half-Heusler VRuSb (F-43m): theory against experiment

Lattice constant a. Calculations give 6.007 Å with DFT-r2SCAN, 5.973 Å with DFT-PBEsol and 6.037 Å with DFT-PBE. In the lab it is 6.065 Å (experimental value quoted from Evers et al.).